Relaxed structures from a DFT study of Co on Zr's site in ZrO2 (P42/nmc)

They can include metastable forms and reference structures, such as a clean host or a free molecule. Learned potentials proposed many of the starting structures, and made any amorphous part.

A periodic cell (CoO40Zr19, charge +4, net moment 3 μB), relaxed in HSE06 with forces of up to 0.20 eV/Å left:
60
Lattice="3.6008 7.2017 -5.2272 3.6008 7.2017 5.2272 7.2017 -3.6008 -5.2272" pbc="T T T"
O 10.028 2.925 -8.079
O 10.042 6 -8.083
O 8.041 4.49 -7.654
Zr 6.178 4.49 -6.665
Zr 9.729 4.484 -6.484
O 6.28 6.267 -5.576
O 6.203 2.737 -5.541
O 13.432 9.997 -5.482
O 9.895 2.678 -5.408
O 9.95 6.28 -5.439
O 8.027 0.98 -5.122
O 8.102 4.505 -5.055
O 4.43 4.579 -5.146
O 8.025 8.081 -4.987
O 11.768 8.114 -5.037
Zr 8.049 -0.782 -4.098
Zr 8.056 2.723 -3.97
Zr 4.434 2.851 -4.041
Zr 4.561 6.285 -4.048
Zr 8.027 6.297 -3.951
Zr 8.146 9.905 -4.034
Zr 11.765 9.971 -3.974
Zr 11.682 6.386 -3.904
O 9.938 9.886 -2.956
O 2.717 2.57 -2.941
O 6.254 2.745 -2.91
O 6.247 6.359 -2.867
O 9.871 6.452 -2.869
O 6.152 9.627 -2.947
O 9.802 2.659 -2.814
O 4.458 4.472 -2.562
O 8.039 0.85 -2.478
O 8.101 4.534 -2.466
O 11.83 8.155 -2.474
O 7.958 11.605 -2.526
O 8.096 8.312 -2.387
O 4.545 0.66 -2.339
Co 6.524 8.462 -1.608
Zr 6.281 4.323 -1.478
Zr 2.783 4.596 -1.366
Zr 9.859 4.56 -1.356
Zr 10.017 8.145 -1.395
Zr 6.3 0.808 -1.308
Zr 2.716 0.933 -1.333
Zr 6.184 11.78 -1.314
O 4.725 8.017 -1.12
O 6.43 9.91 -0.36
O 6.242 2.612 -0.321
O 2.793 2.836 -0.305
O 9.948 6.299 -0.267
O 7.118 7.38 -0.26
O 4.752 4.674 0.067
O 7.891 4.573 0.159
O 1.008 0.938 0.307
O 4.579 8.052 0.286
O 8.247 8.051 0.258
Zr 4.359 6.206 1.411
Zr 8.17 6.182 1.436
O 6.236 6.199 2.221
O 4.433 8.086 2.827

A periodic cell (CoO40Zr19, charge +3, net moment 2 μB), relaxed in HSE06 with forces of up to 0.22 eV/Å left:
60
Lattice="3.6008 7.2017 -5.2272 3.6008 7.2017 5.2272 7.2017 -3.6008 -5.2272" pbc="T T T"
O 9.91 2.83 -8.159
O 7.967 4.374 -7.626
Zr 6.229 4.44 -6.551
Zr 9.806 4.402 -6.571
O 9.992 2.613 -5.519
O 9.924 6.282 -5.503
O 13.6 9.928 -5.538
O 6.372 2.728 -5.417
O 6.306 6.15 -5.404
O 8.257 4.393 -5.058
O 8.051 0.866 -4.975
O 11.763 8.133 -4.968
O 8.09 8.065 -4.913
Zr 4.363 6.189 -4.113
Zr 8.344 6.164 -4.126
Zr 4.64 2.596 -3.955
Zr 8.039 9.947 -4.038
Zr 8.1 -0.918 -3.9
Zr 8.12 2.641 -3.921
Zr 11.79 6.404 -3.852
Zr 11.586 9.877 -3.86
O 2.847 2.858 -2.998
O 6.32 10.16 -3.015
O 6.287 -1.072 -2.869
O 9.891 2.726 -2.884
O 6.684 6.889 -2.903
O 6.334 2.747 -2.792
O 9.871 6.561 -2.838
O 9.719 9.616 -2.8
O 4.714 4.795 -2.48
O 8.145 11.754 -2.463
O 8.041 0.891 -2.373
O 8.084 4.651 -2.448
O 4.545 0.891 -2.345
O 11.825 8.168 -2.344
O 7.101 7.859 -2.164
O 4.591 8.163 -2.069
Zr 2.896 4.507 -1.424
Zr 6.291 11.62 -1.396
Zr 6.313 0.891 -1.28
Zr 9.889 4.505 -1.343
Zr 2.715 0.828 -1.244
Zr 6.376 4.429 -1.248
Zr 10.096 8.063 -1.184
Co 5.78 8.074 -0.834
O 2.797 2.716 -0.392
O 6.089 9.762 -0.381
O 6.125 6.382 -0.328
O 6.335 2.666 -0.198
O 9.986 6.211 -0.232
O 4.591 4.469 0.144
O 7.963 11.551 0.126
O 8.02 4.521 0.22
O 8.294 8.059 0.239
O 1.091 0.867 0.408
O 4.467 8.115 0.432
Zr 4.51 6.214 1.296
Zr 8.137 6.312 1.314
O 6.312 6.383 2.352
O 4.512 8.276 2.993

A periodic cell (CoO40Zr19, charge +2, net moment 3 μB), relaxed in HSE06 with forces of up to 0.22 eV/Å left:
60
Lattice="3.6008 7.2017 -5.2272 3.6008 7.2017 5.2272 7.2017 -3.6008 -5.2272" pbc="T T T"
O 9.881 2.796 -8.177
O 7.969 4.363 -7.615
Zr 9.806 4.431 -6.595
Zr 6.24 4.481 -6.514
O 9.97 2.65 -5.529
O 9.909 6.29 -5.505
O 13.642 9.916 -5.534
O 6.379 2.735 -5.444
O 6.326 6.205 -5.444
O 8.043 0.871 -4.954
O 4.437 4.417 -5.032
O 8.23 4.432 -5.027
O 11.785 8.117 -4.959
O 8.082 8.08 -4.892
Zr 8.297 6.193 -4.071
Zr 4.591 2.609 -3.998
Zr 4.421 6.266 -4.023
Zr 8.014 9.97 -4.016
Zr 8.067 -0.932 -3.882
Zr 8.108 2.663 -3.897
Zr 11.802 6.388 -3.867
Zr 11.562 9.864 -3.854
O 2.827 2.851 -2.966
O 6.286 10.211 -3.018
O 6.251 -1.005 -2.868
O 9.916 2.705 -2.899
O 6.55 6.621 -2.887
O 9.88 6.555 -2.854
O 6.302 2.785 -2.83
O 9.708 9.583 -2.82
O 8.145 4.559 -2.416
O 4.674 4.803 -2.408
O 8.156 11.739 -2.422
O 4.521 0.92 -2.34
O 8.034 0.935 -2.334
O 11.816 8.154 -2.335
O 7.032 7.755 -2.225
O 4.511 8.137 -2.246
Zr 2.874 4.524 -1.4
Zr 2.718 0.852 -1.255
Zr 6.287 0.897 -1.292
Zr 6.395 4.463 -1.273
Zr 9.929 4.461 -1.325
Zr 6.3 11.606 -1.35
Zr 10.087 8.057 -1.172
Co 5.806 8.018 -0.962
O 2.814 2.731 -0.376
O 6.25 9.757 -0.344
O 6.334 2.68 -0.223
O 9.997 6.194 -0.248
O 6.243 6.383 -0.236
O 4.6 4.506 0.187
O 8.04 4.498 0.238
O 1.069 0.898 0.322
O 4.501 8.12 0.328
O 8.362 8.054 0.255
Zr 4.522 6.245 1.324
Zr 8.098 6.311 1.283
O 6.315 6.373 2.374
O 4.52 8.237 2.907

A periodic cell (CoO40Zr19, charge +1, net moment 2 μB), relaxed in HSE06 with forces of up to 0.16 eV/Å left:
60
Lattice="3.6008 7.2017 -5.2272 3.6008 7.2017 5.2272 7.2017 -3.6008 -5.2272" pbc="T T T"
O 9.958 2.824 -8.09
O 8.104 4.496 -7.565
Zr 6.352 4.449 -6.52
Zr 10.067 4.494 -6.539
O 6.29 6.293 -5.604
O 6.196 2.677 -5.472
O 10.012 2.721 -5.473
O 13.437 9.945 -5.484
O 9.943 6.251 -5.419
O 8.123 0.947 -4.968
O 4.36 4.486 -5.001
O 8.086 4.451 -4.968
O 8.099 8.082 -4.872
O 11.802 8.054 -4.934
Zr 4.497 6.265 -3.973
Zr 8.109 9.934 -3.974
Zr 8.191 -0.835 -3.94
Zr 4.498 2.731 -3.921
Zr 8.106 2.699 -3.865
Zr 8.018 6.232 -3.939
Zr 11.705 9.901 -3.933
Zr 11.59 6.339 -3.831
O 6.252 5.871 -3.09
O 6.356 10.329 -3.089
O 2.667 2.544 -3.021
O 9.923 2.608 -2.882
O 6.288 2.791 -2.881
O 9.85 9.776 -2.862
O 6.428 -1.071 -2.818
O 9.78 6.47 -2.818
O 4.385 4.378 -2.363
O 8.224 11.823 -2.364
O 4.606 0.848 -2.31
O 8.036 0.948 -2.329
O 8.174 4.453 -2.331
O 11.705 8.103 -2.338
O 4.85 8.123 -2.176
O 7.756 8.077 -2.175
Zr 2.704 0.898 -1.41
Zr 6.268 4.469 -1.411
Zr 6.34 11.734 -1.413
Zr 2.656 4.548 -1.293
Zr 9.74 8.106 -1.313
Zr 6.337 0.864 -1.212
Zr 9.872 4.534 -1.212
Co 6.302 8.101 -0.914
O 6.211 6.409 -0.539
O 6.39 9.79 -0.541
O 2.716 2.704 -0.377
O 6.373 2.655 -0.256
O 9.867 6.349 -0.191
O 4.643 4.511 0.226
O 8.006 4.547 0.292
O 4.634 8.143 0.289
O 7.971 8.058 0.29
O 0.906 0.916 0.355
Zr 4.512 6.267 1.302
Zr 8.22 6.263 1.396
O 6.339 6.457 2.206
O 4.403 8.153 2.918

A periodic cell (CoO40Zr19, net moment 5 μB), relaxed in HSE06:
60
Lattice="3.6008 7.2017 -5.2272 3.6008 7.2017 5.2272 7.2017 -3.6008 -5.2272" pbc="T T T"
O 9.946 2.811 -8.112
O 8.085 4.456 -7.58
Zr 6.333 4.482 -6.567
Zr 9.95 4.499 -6.488
O 6.301 6.26 -5.563
O 9.877 2.639 -5.499
O 6.331 2.759 -5.499
O 9.861 6.36 -5.498
O 13.465 9.911 -5.49
O 8.011 0.897 -4.968
O 4.354 4.444 -4.984
O 8.195 4.5 -4.969
O 11.807 8.061 -4.959
O 8.021 8.128 -4.88
Zr 8.124 -0.892 -3.941
Zr 4.519 2.677 -3.906
Zr 8.104 2.698 -3.924
Zr 4.505 6.228 -3.946
Zr 8.085 6.287 -3.941
Zr 11.636 6.3 -3.898
Zr 11.704 9.9 -3.917
Zr 8.102 9.972 -3.948
O 2.678 2.615 -2.965
O 6.295 5.997 -3.013
O 6.312 10.205 -3.013
O 6.358 -1.063 -2.867
O 9.905 2.608 -2.874
O 6.303 2.791 -2.874
O 9.851 6.464 -2.866
O 9.861 9.79 -2.885
O 4.443 4.461 -2.351
O 11.725 8.146 -2.353
O 8.166 11.74 -2.352
O 4.545 0.893 -2.284
O 8.041 0.925 -2.342
O 8.169 4.476 -2.343
O 4.732 8.106 -2.226
O 7.875 8.096 -2.223
Zr 6.306 4.549 -1.36
Zr 6.302 11.652 -1.361
Zr 2.704 0.899 -1.309
Zr 6.319 0.934 -1.27
Zr 2.675 4.516 -1.34
Zr 9.889 4.463 -1.27
Co 6.303 8.099 -1.307
Zr 9.86 8.101 -1.26
O 6.3 6.522 -0.391
O 6.308 9.677 -0.391
O 2.705 2.738 -0.335
O 6.345 2.688 -0.262
O 9.948 6.238 -0.271
O 4.651 4.554 0.244
O 0.984 0.87 0.345
O 8.001 4.539 0.269
O 4.205 8.112 0.391
O 8.402 8.089 0.392
Zr 4.488 6.321 1.319
Zr 8.172 6.3 1.329
O 6.327 6.385 2.263
O 4.463 8.106 2.943

A periodic cell (CoO40Zr19, charge -1, net moment 4 μB), relaxed in HSE06 with forces of up to 0.12 eV/Å left:
60
Lattice="3.6008 7.2017 -5.2272 3.6008 7.2017 5.2272 7.2017 -3.6008 -5.2272" pbc="T T T"
O 9.924 2.768 -8.125
O 8.109 4.476 -7.564
Zr 6.352 4.5 -6.55
Zr 9.987 4.5 -6.525
O 6.322 2.745 -5.522
O 9.881 2.654 -5.522
O 6.304 6.287 -5.545
O 9.881 6.347 -5.526
O 13.467 9.906 -5.503
O 8.047 0.894 -4.943
O 4.399 4.481 -4.944
O 8.152 4.505 -4.943
O 8.049 8.118 -4.913
O 11.777 8.074 -4.943
Zr 8.118 -0.903 -3.93
Zr 4.502 2.694 -3.925
Zr 8.106 2.699 -3.915
Zr 4.512 6.277 -3.913
Zr 8.086 6.299 -3.923
Zr 11.671 6.289 -3.922
Zr 8.098 9.923 -3.91
Zr 11.705 9.896 -3.924
O 6.3 6.028 -2.99
O 6.304 10.174 -2.996
O 6.335 -0.995 -2.896
O 2.684 2.644 -2.941
O 9.919 2.645 -2.902
O 6.293 2.762 -2.901
O 9.873 6.401 -2.898
O 9.885 9.831 -2.896
O 4.525 0.898 -2.303
O 8.061 0.943 -2.318
O 4.447 4.468 -2.312
O 8.153 4.465 -2.319
O 4.648 8.088 -2.273
O 7.954 8.11 -2.269
O 11.705 8.129 -2.339
O 8.162 11.733 -2.315
Zr 2.706 0.898 -1.318
Zr 6.31 0.936 -1.294
Zr 2.656 4.502 -1.325
Zr 9.905 4.458 -1.292
Zr 6.301 4.562 -1.325
Co 6.299 8.098 -1.276
Zr 9.821 8.099 -1.3
Zr 6.314 11.637 -1.325
O 6.302 6.432 -0.356
O 6.312 9.766 -0.362
O 2.698 2.713 -0.32
O 6.335 2.689 -0.276
O 9.922 6.25 -0.299
O 0.944 0.881 0.315
O 4.604 4.519 0.283
O 8.026 4.518 0.286
O 4.269 8.103 0.361
O 8.351 8.098 0.366
Zr 4.511 6.307 1.303
Zr 8.138 6.305 1.298
O 6.326 6.356 2.29
O 4.484 8.106 2.925

A periodic cell (CoO40Zr19, charge -2, net moment 3 μB), relaxed in HSE06 with forces of up to 0.12 eV/Å left:
60
Lattice="3.6008 7.2017 -5.2272 3.6008 7.2017 5.2272 7.2017 -3.6008 -5.2272" pbc="T T T"
O 9.908 2.712 -8.138
O 8.118 4.49 -7.549
Zr 9.999 4.514 -6.562
Zr 6.356 4.501 -6.521
O 9.886 6.337 -5.56
O 6.339 2.713 -5.546
O 9.87 2.686 -5.546
O 6.31 6.31 -5.52
O 13.496 9.883 -5.518
O 8.085 8.117 -4.954
O 8.112 0.887 -4.915
O 4.487 4.492 -4.918
O 8.095 4.511 -4.915
O 11.706 8.099 -4.929
Zr 8.116 -0.923 -3.918
Zr 4.483 2.692 -3.929
Zr 8.103 2.698 -3.919
Zr 4.515 6.306 -3.899
Zr 8.093 6.321 -3.917
Zr 11.705 6.287 -3.949
Zr 8.091 9.894 -3.9
Zr 11.705 9.9 -3.919
O 6.303 6.08 -2.955
O 6.304 10.122 -2.955
O 6.316 -0.925 -2.928
O 2.682 2.669 -2.895
O 6.291 2.704 -2.924
O 9.918 2.698 -2.925
O 9.894 6.326 -2.928
O 9.899 9.89 -2.911
O 4.552 8.094 -2.373
O 8.057 8.106 -2.372
O 4.5 0.905 -2.329
O 8.085 0.942 -2.294
O 4.456 4.472 -2.286
O 8.125 4.462 -2.295
O 11.691 8.114 -2.322
O 8.151 11.729 -2.286
Zr 2.705 0.899 -1.316
Zr 6.3 0.947 -1.313
Zr 9.909 4.449 -1.312
Zr 2.651 4.497 -1.293
Zr 6.285 4.583 -1.294
Co 6.304 8.098 -1.291
Zr 9.811 8.087 -1.333
Zr 6.322 11.616 -1.293
O 2.695 2.688 -0.293
O 6.314 2.715 -0.29
O 9.925 6.261 -0.333
O 6.309 6.332 -0.249
O 6.3 9.866 -0.249
O 0.92 0.881 0.272
O 4.518 4.506 0.309
O 8.102 4.5 0.298
O 4.302 8.099 0.328
O 8.305 8.101 0.329
Zr 4.524 6.304 1.297
Zr 8.104 6.312 1.28
O 6.323 6.332 2.332
O 4.508 8.095 2.898

A periodic cell (CoO40Zr19, charge -3, net moment 2 μB), relaxed in HSE06 with forces of up to 0.12 eV/Å left:
60
Lattice="3.6008 7.2017 -5.2272 3.6008 7.2017 5.2272 7.2017 -3.6008 -5.2272" pbc="T T T"
O 9.892 2.576 -8.158
O 8.18 4.537 -7.552
Zr 10.011 4.519 -6.58
Zr 6.384 4.507 -6.498
O 6.398 2.668 -5.582
O 9.787 2.729 -5.587
O 9.867 6.319 -5.58
O 6.337 6.353 -5.515
O 13.536 9.834 -5.536
O 8.11 8.135 -5.025
O 8.171 0.867 -4.896
O 4.654 4.495 -4.929
O 8.021 4.527 -4.897
O 11.514 8.127 -4.9
Zr 8.143 -0.974 -3.934
Zr 4.433 2.719 -3.922
Zr 8.108 2.698 -3.936
Zr 4.527 6.317 -3.903
Zr 11.699 6.305 -3.943
Zr 8.079 6.373 -3.94
Zr 8.095 9.884 -3.908
Zr 11.709 9.9 -3.923
O 6.263 2.673 -2.962
O 9.95 2.723 -2.963
O 6.314 6.066 -2.977
O 6.306 10.135 -2.976
O 6.332 -0.777 -2.944
O 2.657 2.733 -2.851
O 9.883 6.167 -2.943
O 9.923 10.034 -2.93
O 4.424 8.082 -2.502
O 8.202 8.117 -2.515
O 4.472 0.932 -2.37
O 8.105 1.036 -2.272
O 4.449 4.444 -2.309
O 8.109 4.355 -2.275
O 11.634 8.064 -2.322
O 8.167 11.766 -2.309
Zr 6.27 4.53 -1.376
Zr 6.349 11.674 -1.379
Zr 2.709 0.898 -1.34
Zr 6.295 0.951 -1.336
Zr 9.917 4.444 -1.337
Zr 2.631 4.493 -1.27
Zr 9.803 8.078 -1.349
O 9.921 6.278 -0.35
Co 6.287 8.102 -0.45
O 2.661 2.647 -0.289
O 6.257 2.765 -0.309
O 6.328 6.109 -0.164
O 6.269 10.096 -0.165
O 0.885 0.865 0.209
O 4.341 4.508 0.3
O 8.271 4.471 0.319
O 4.337 8.089 0.294
O 8.245 8.111 0.288
Zr 4.588 6.28 1.31
Zr 8.121 6.292 1.282
O 6.36 6.269 2.377
O 4.543 8.066 2.861

A periodic cell (CoO40Zr19, charge -4, net moment 1 μB), relaxed in HSE06 with forces of up to 0.19 eV/Å left:
60
Lattice="3.6008 7.2017 -5.2272 3.6008 7.2017 5.2272 7.2017 -3.6008 -5.2272" pbc="T T T"
O 9.887 2.261 -8.352
O 8.239 4.495 -7.636
Zr 6.376 4.507 -6.529
Zr 9.916 4.716 -6.423
O 9.626 2.747 -5.763
O 13.672 9.825 -5.66
O 6.506 2.69 -5.644
O 6.215 6.294 -5.497
O 9.73 6.51 -5.394
O 8.074 4.61 -4.958
O 11.708 8.122 -5.017
O 8.085 0.82 -4.92
O 4.626 4.387 -4.908
O 7.814 8.124 -4.831
Zr 8.144 2.713 -4.033
Zr 4.521 6.282 -3.997
Zr 11.682 6.299 -3.978
Zr 8.082 9.903 -3.925
Zr 11.677 9.867 -3.893
Zr 8.128 -0.977 -3.84
Zr 4.423 2.651 -3.771
Zr 8.079 6.382 -3.802
O 9.953 2.936 -3.13
O 6.355 2.66 -2.984
O 9.892 10.219 -2.995
O 6.254 6.095 -2.907
O 9.931 6.107 -2.871
O 6.295 -0.715 -2.836
O 2.58 2.728 -2.779
O 6.34 10.005 -2.85
O 4.188 7.909 -2.574
O 8.248 1.131 -2.372
O 8.343 8.123 -2.444
O 11.535 8.107 -2.373
O 8.079 4.469 -2.311
O 8.111 11.857 -2.267
O 4.512 1.132 -2.162
O 4.487 4.32 -2.227
Zr 6.461 0.978 -1.426
Zr 9.943 4.396 -1.428
Zr 2.609 4.507 -1.329
Zr 6.286 4.563 -1.304
Co 5.348 8.904 -1.324
Zr 2.722 0.934 -1.212
Zr 9.838 8.001 -1.176
Zr 6.35 11.517 -1.206
O 6.211 2.69 -0.297
O 9.889 6.168 -0.254
O 2.657 2.732 -0.216
O 6.359 6.143 -0.067
O 6.413 9.886 -0.008
O 0.954 0.906 0.227
O 8.215 4.37 0.226
O 4.328 4.567 0.337
O 4.284 8.06 0.325
O 8.387 8.067 0.472
Zr 8.135 6.179 1.212
Zr 4.679 6.292 1.391
O 6.468 6.322 2.437
O 4.599 8.007 2.88

A periodic cell (CoO40Zr19, charge -5), relaxed in HSE06 with forces of up to 0.11 eV/Å left:
60
Lattice="3.6008 7.2017 -5.2272 3.6008 7.2017 5.2272 7.2017 -3.6008 -5.2272" pbc="T T T"
O 9.933 2.333 -8.293
O 8.277 4.506 -7.628
Zr 6.417 4.495 -6.537
Zr 9.954 4.697 -6.365
O 6.513 2.666 -5.701
O 9.598 2.712 -5.732
O 13.612 9.824 -5.589
O 6.231 6.268 -5.474
O 9.676 6.498 -5.354
O 11.654 8.162 -5.052
O 8.07 0.787 -4.941
O 4.622 4.38 -4.885
O 8.072 4.589 -4.935
O 7.81 8.091 -4.844
Zr 11.67 6.292 -4.101
Zr 8.133 2.678 -4.048
Zr 4.556 6.254 -3.98
Zr 8.154 9.875 -3.991
Zr 11.753 9.863 -3.889
Zr 4.406 2.64 -3.797
Zr 8.099 6.363 -3.781
Zr 8.178 -0.977 -3.74
O 9.926 2.826 -3.057
O 9.934 10.287 -3.064
O 6.325 2.675 -3.04
O 6.462 10.175 -2.97
O 6.263 6.109 -2.877
O 6.277 -0.696 -2.835
O 2.551 2.699 -2.846
O 9.953 6.112 -2.843
O 4.257 7.984 -2.49
O 8.394 8.152 -2.478
O 8.189 1.163 -2.423
O 11.551 8.158 -2.394
O 8.076 4.471 -2.306
O 4.502 1.154 -2.169
O 4.474 4.327 -2.24
O 8.166 11.926 -2.219
Zr 6.44 0.936 -1.435
Zr 9.924 4.371 -1.407
Zr 2.603 4.492 -1.332
Zr 6.268 4.574 -1.287
Co 5.225 9.058 -1.315
Zr 6.306 11.545 -1.313
Zr 2.714 0.906 -1.206
Zr 9.87 7.948 -1.187
O 6.152 2.687 -0.363
O 2.68 2.724 -0.273
O 9.863 6.13 -0.245
O 6.347 9.911 -0.103
O 6.359 6.144 -0.042
O 8.171 4.363 0.22
O 0.99 0.889 0.304
O 4.357 4.576 0.315
O 8.379 8.065 0.443
O 4.186 7.966 0.453
Zr 8.147 6.169 1.206
Zr 4.692 6.256 1.451
O 6.513 6.345 2.46
O 4.576 7.918 2.968

A periodic cell (CoO40Zr19, charge -5, net moment 2 μB), relaxed in HSE06:
60
Lattice="3.6008 7.2017 -5.2272 3.6008 7.2017 5.2272 7.2017 -3.6008 -5.2272" pbc="T T T"
O 9.9 2.186 -8.407
O 8.265 4.459 -7.669
Zr 6.34 4.511 -6.515
Zr 9.918 4.777 -6.419
O 9.605 2.76 -5.819
O 6.548 2.679 -5.657
O 13.756 9.818 -5.714
O 6.155 6.302 -5.532
O 9.662 6.566 -5.325
O 8.062 4.637 -4.98
O 11.739 8.192 -5.048
O 8.081 0.802 -4.942
O 4.685 4.356 -4.899
O 7.696 8.104 -4.747
Zr 8.148 2.714 -4.079
Zr 11.682 6.324 -4.087
Zr 4.516 6.307 -4.05
Zr 8.065 9.906 -3.943
Zr 8.134 -0.975 -3.755
Zr 11.646 9.878 -3.833
Zr 4.41 2.642 -3.71
Zr 8.094 6.366 -3.739
O 9.953 3.008 -3.2
O 6.385 2.686 -2.967
O 9.854 10.253 -2.978
O 6.219 6.067 -2.918
O 9.984 6.09 -2.86
O 6.247 -0.693 -2.834
O 2.537 2.713 -2.752
O 6.369 9.961 -2.807
O 4.153 7.885 -2.607
O 8.311 1.186 -2.448
O 8.365 8.094 -2.414
O 11.506 8.149 -2.389
O 8.091 4.524 -2.315
O 8.083 11.88 -2.272
O 4.481 4.248 -2.187
O 4.535 1.176 -2.086
Zr 9.985 4.391 -1.457
Zr 6.555 0.934 -1.437
Zr 2.588 4.514 -1.347
Zr 6.298 4.529 -1.319
Co 5.276 8.974 -1.309
Zr 2.728 0.972 -1.193
Zr 6.329 11.481 -1.196
Zr 9.847 7.982 -1.143
O 6.183 2.654 -0.27
O 2.687 2.765 -0.19
O 9.848 6.145 -0.247
O 6.372 6.136 -0.086
O 6.451 9.865 0.043
O 0.945 0.958 0.214
O 8.192 4.313 0.195
O 4.327 4.583 0.348
O 4.283 8.044 0.296
O 8.404 8.061 0.516
Zr 8.132 6.132 1.174
Zr 4.702 6.3 1.399
O 6.505 6.289 2.429
O 4.63 7.934 2.883

A periodic cell (CoO40Zr19, charge +1, net moment 4 μB), relaxed in HSE06 with forces of up to 0.12 eV/Å left:
60
Lattice="3.6008 7.2017 -5.2272 3.6008 7.2017 5.2272 7.2017 -3.6008 -5.2272" pbc="T T T"
O 9.964 2.829 -8.087
O 8.075 4.456 -7.598
Zr 6.323 4.452 -6.579
Zr 9.918 4.504 -6.44
O 6.298 6.239 -5.609
O 9.883 2.635 -5.466
O 6.322 2.761 -5.466
O 13.456 9.927 -5.467
O 9.833 6.372 -5.446
O 8.007 0.909 -4.994
O 4.315 4.409 -5.031
O 8.199 4.489 -4.994
O 11.829 8.04 -4.977
O 7.976 8.137 -4.814
Zr 8.146 -0.872 -3.954
Zr 4.481 6.18 -3.986
Zr 8.062 6.272 -3.954
Zr 8.125 10.018 -3.986
Zr 4.536 2.66 -3.898
Zr 8.104 2.699 -3.918
Zr 11.581 6.318 -3.853
Zr 11.706 9.901 -3.922
O 6.27 5.957 -3.055
O 6.337 10.246 -3.055
O 2.67 2.555 -3.044
O 9.846 9.774 -2.861
O 6.401 -1.096 -2.813
O 9.897 2.605 -2.846
O 6.31 2.794 -2.847
O 9.808 6.493 -2.812
O 8.039 0.925 -2.371
O 4.426 4.425 -2.396
O 8.169 4.474 -2.372
O 11.735 8.144 -2.372
O 8.183 11.778 -2.395
O 4.573 0.879 -2.246
O 4.775 8.136 -2.114
O 7.836 8.068 -2.126
Zr 2.684 4.546 -1.352
Zr 6.298 4.51 -1.405
Zr 6.308 11.692 -1.405
Zr 2.705 0.899 -1.317
Zr 6.349 0.918 -1.254
Zr 9.857 4.48 -1.255
Co 6.306 8.099 -1.3
Zr 9.89 8.096 -1.216
O 6.265 6.556 -0.512
O 6.342 9.644 -0.511
O 2.707 2.76 -0.381
O 6.356 2.673 -0.241
O 9.977 6.228 -0.219
O 4.69 4.587 0.197
O 7.981 4.56 0.251
O 1.033 0.862 0.422
O 4.176 8.133 0.429
O 8.423 8.067 0.421
Zr 4.47 6.335 1.33
Zr 8.229 6.283 1.375
O 6.335 6.445 2.183
O 4.436 8.118 2.988

A periodic cell (CoO40Zr19, charge +3, net moment 4 μB), relaxed in HSE06 with forces of up to 0.11 eV/Å left:
60
Lattice="3.6008 7.2017 -5.2272 3.6008 7.2017 5.2272 7.2017 -3.6008 -5.2272" pbc="T T T"
O 9.863 2.776 -8.173
O 7.958 4.365 -7.647
Zr 9.815 4.395 -6.626
Zr 6.227 4.457 -6.536
O 13.621 9.958 -5.554
O 10.051 2.633 -5.535
O 9.937 6.271 -5.484
O 6.36 2.731 -5.419
O 6.346 6.152 -5.374
O 4.385 4.404 -5.088
O 8.26 4.368 -5.076
O 11.835 8.102 -4.959
O 8.052 0.866 -4.948
O 8.092 8.054 -4.915
Zr 8.328 6.138 -4.157
Zr 4.357 6.235 -4.077
Zr 4.596 2.607 -3.991
Zr 8.023 9.944 -4.034
Zr 8.08 2.638 -3.899
Zr 11.543 9.853 -3.858
Zr 8.057 -0.956 -3.84
Zr 11.74 6.427 -3.792
O 2.823 2.894 -3.009
O 6.306 10.17 -3.023
O 9.884 2.695 -2.888
O 6.696 6.858 -2.876
O 6.223 -1.001 -2.843
O 6.301 2.749 -2.799
O 9.844 6.551 -2.815
O 9.706 9.592 -2.799
O 8.07 4.635 -2.469
O 4.719 4.829 -2.459
O 8.149 11.752 -2.463
O 4.496 0.924 -2.358
O 8.03 0.896 -2.341
O 11.801 8.14 -2.329
O 7.114 7.855 -2.187
O 4.517 8.149 -2.204
Zr 2.895 4.518 -1.429
Zr 9.866 4.518 -1.358
Zr 6.296 11.672 -1.401
Zr 6.26 0.867 -1.315
Zr 2.703 0.832 -1.227
Zr 6.37 4.409 -1.241
Zr 10.083 8.053 -1.144
Co 5.811 8.127 -0.846
O 2.855 2.729 -0.415
O 6.32 9.725 -0.385
O 6.202 6.402 -0.261
O 6.345 2.635 -0.204
O 10.013 6.182 -0.21
O 4.629 4.475 0.156
O 8.01 4.501 0.209
O 8.351 8.041 0.246
O 1.137 0.877 0.373
O 4.515 8.14 0.409
Zr 4.51 6.212 1.294
Zr 8.068 6.306 1.295
O 6.293 6.375 2.397
O 4.496 8.28 2.964

A periodic cell (CoO40Zr19, charge -3), relaxed in HSE06 with forces of up to 0.11 eV/Å left:
60
Lattice="3.6008 7.2017 -5.2272 3.6008 7.2017 5.2272 7.2017 -3.6008 -5.2272" pbc="T T T"
O 9.897 2.583 -8.151
O 8.156 4.527 -7.518
Zr 6.344 4.501 -6.485
Zr 9.97 4.525 -6.504
O 6.429 2.68 -5.576
O 9.741 2.712 -5.578
O 9.86 6.323 -5.556
O 13.517 9.815 -5.511
O 6.314 6.348 -5.421
O 8.189 8.136 -5.035
O 8.14 0.851 -4.875
O 4.651 4.471 -4.873
O 8.038 4.543 -4.875
O 11.55 8.111 -4.895
Zr 8.095 -0.996 -3.948
Zr 4.416 2.661 -3.882
Zr 8.096 2.695 -3.905
Zr 4.522 6.306 -3.906
Zr 11.716 6.258 -3.93
Zr 8.097 6.375 -3.937
Zr 8.072 9.876 -3.915
Zr 11.695 9.894 -3.896
O 6.326 -0.797 -2.915
O 6.269 2.597 -2.944
O 9.917 2.828 -2.949
O 9.872 6.213 -2.912
O 9.891 10.061 -2.93
O 2.66 2.709 -2.762
O 6.31 6.199 -2.8
O 6.282 10.019 -2.807
O 4.42 8.077 -2.483
Co 6.3 8.109 -2.547
O 8.18 8.14 -2.479
O 4.448 0.915 -2.34
O 8.047 4.415 -2.252
O 11.636 8.108 -2.29
O 8.144 1.017 -2.247
O 4.483 4.471 -2.244
O 8.102 11.77 -2.239
Zr 2.694 0.893 -1.277
Zr 6.304 0.97 -1.335
Zr 9.889 4.413 -1.336
Zr 2.645 4.493 -1.257
Zr 9.829 8.057 -1.27
Zr 6.278 4.607 -1.229
Zr 6.309 11.584 -1.222
O 6.267 2.778 -0.285
O 9.952 6.262 -0.327
O 2.67 2.644 -0.201
O 6.309 6.155 -0.002
O 6.279 10.019 -0.016
O 0.804 0.844 0.189
O 8.248 4.481 0.331
O 4.277 8.08 0.346
O 4.318 4.52 0.356
O 8.315 8.098 0.35
Zr 8.075 6.317 1.311
Zr 4.575 6.318 1.355
O 6.329 6.306 2.473
O 4.545 8.098 2.884
